{"compound": "Ti3TaIn2", "space_group": "P4/mmm", "system": "at 2.5 GPa", "method": "LAK", "volume per atom [A^3/atom]": 19.0}
{"compound": "TiMoS4", "space_group": "R3m", "system": "-0.8% uniaxial strain along [1-100]", "method": "LDA", "volume per atom [A^3/atom]": 16.9}
{"compound": "CaO", "experiment": "volume 13.92 Å³/atom (300 K, diffraction)", "method": "AFQMC", "volume per atom [A^3/atom]": 13.9}
{"compound": "RhAl3S6", "space_group": "R-3", "system": "+1.6% uniaxial strain along [0001]", "method": "PBEsol", "volume per atom [A^3/atom]": 17.4}
{"compound": "ZrNbSb", "space_group": "I4/mmm", "system": "+2% biaxial strain in the (100) plane", "method": "OFR2", "volume per atom [A^3/atom]": 21.0}
{"compound": "ordered In0.25Ga0.25Al0.5Sb", "space_group": "Cm", "method": "r2SCAN", "volume per atom [A^3/atom]": 30.7}
{"compound": "ordered Cd0.8Hg0.2Se", "space_group": "R3m", "method": "r2SCAN", "volume per atom [A^3/atom]": 29.0}
{"compound": "HgSnAs2", "space_group": "I-42d", "method": "mBEEF", "volume per atom [A^3/atom]": 28.4}
{"compound": "In3GaAl2N6", "space_group": "P3m1", "system": "+1.2% biaxial strain in the (0001) plane", "method": "optPBE-vdW", "volume per atom [A^3/atom]": 13.8}
{"compound": "CuC2N2S2", "space_group": "C2/m", "experiment": "CuC2N2S2 (P-1): volume 17.25 Å³/atom (300 K, diffraction)", "method": "rVV10", "volume per atom [A^3/atom]": 17.0}
{"compound": "ScGa3Se4Te2", "space_group": "C2", "method": "PET-OMAD-S (machine-learned potential)", "volume per atom [A^3/atom]": 24.7}
{"compound": "Gd3GaO", "space_group": "Pm-3m", "method": "HSE06", "remark": "not the ground state", "volume per atom [A^3/atom]": 21.8}
{"compound": "Cd2Fe3Si", "space_group": "R-3m", "system": "+1.6% biaxial strain in the (0001) plane", "method": "LDA", "volume per atom [A^3/atom]": 13.6}
{"compound": "IBrCl2", "space_group": "Cm", "method": "r2SCAN+D3(BJ)", "volume per atom [A^3/atom]": 33.7}
{"compound": "SnHfSiGeO7", "space_group": "P1", "system": "-1.2% uniaxial strain along [001]", "method": "PBEsol", "volume per atom [A^3/atom]": 13.1}
{"compound": "W2PtIr", "space_group": "Amm2", "method": "PBEsol", "volume per atom [A^3/atom]": 15.0}
{"compound": "Zr2Ag3", "space_group": "P4/nmm", "system": "+1% biaxial strain in the (100) plane", "method": "HSE06", "volume per atom [A^3/atom]": 19.5}
{"compound": "BaCaIrAgN", "space_group": "Imma", "method": "r2SCAN-L", "volume per atom [A^3/atom]": 22.5}
{"compound": "AgInSe2", "space_group": "R-3m", "experiment": "AgInSe2 (I-42d): volume 27.27 Å³/atom (diffraction)", "method": "LDA", "volume per atom [A^3/atom]": 21.2}
{"compound": "Si5C", "space_group": "I-4m2", "system": "+0.75% biaxial strain in the (001) plane", "method": "PET-OMAD-S (machine-learned potential)", "volume per atom [A^3/atom]": 16.5}
{"compound": "Ca2AlTaO6", "space_group": "Fm-3m", "method": "MACE-MPA-0 (machine-learned potential)", "volume per atom [A^3/atom]": 11.6}
{"compound": "4H-SiC", "space_group": "P63mc", "system": "-2.4% biaxial strain in the (0001) plane", "experiment": "unstrained SiC (24-layer polytype, R3m): volume 10.37 Å³/atom (diffraction)", "method": "PET-OMat-S (machine-learned potential)", "volume per atom [A^3/atom]": 10.0}
{"compound": "ordered Ga0.25Al0.75P0.25As0.75", "space_group": "Pmm2", "method": "r2SCAN-L", "volume per atom [A^3/atom]": 22.2}
{"compound": "ordered Sc0.5Ga0.5N", "space_group": "P1", "method": "PET-OMAD-S (machine-learned potential)", "volume per atom [A^3/atom]": 12.8}